In experiments on GeSe (Pnma), the smallest direct gap is 1.52 eV (nanostructure, 4 layers, diffuse reflectance). A freestanding sheet of alpha-GeSe (thickness of 2 layers) was studied in LDA, where its computed smallest direct gap equals 0.954 eV.
CoPtNi (space group I4mm) was studied in EAM (force field) (remark: without LO-TO splitting), where its top zone-centre optical mode equals 273 cm^-1.
Within PET-MAD-S 1.6 (machine-learned potential), zinc-blende AlP(110) (space group F-43m) (d_slab = 7.8 Å) is found to have a specific surface energy of 0.99 J/m2.
TiTaO4 (space group Pmn2_1) was studied in PBEsol, where its V/N equals 11.1 Å³/atom.
RhCuF8 (space group Imm2) was studied in PBEsol, where its highest spin moment of any atom equals 0.984 Bohr magnetons.
Within PBEsol, Mn substituting for Ti (site 1 of 2) in Ti3CN2 (space group C2/m) (1 in 15) is found to have a cell length a of 5.165 Å, a b lattice parameter of 8.961 Å, a lattice parameter c of 2.983 Å, an average distance from the impurity site to the 6 nearest atoms of 2.091 Å and a ΔV/V (per-atom volumes) of -0.985 %.
In experiments on ZnS (F-43m), a = 5.42 Å (β) and the density is 4 g/cm³ (sphalerite, natural, 1.18 wt% Fe). sphalerite (ZnS) was studied in PBEsol, where its cell length a equals 5.358 Å, its volumetric mass density equals 4.207 g/cm^3, its mean NN distance equals 2.320 Å and its avg. distance from Zn to its 4 NNs equals 2.320 Å.
The (010) surface of InAl3AsBi3 (space group Cm) (8.9 Å film) was studied in r²SCAN+rVV10 (remark: doubtful: it includes the strain energy of another functional's geometry), where its specific surface energy equals 0.50 J/m2.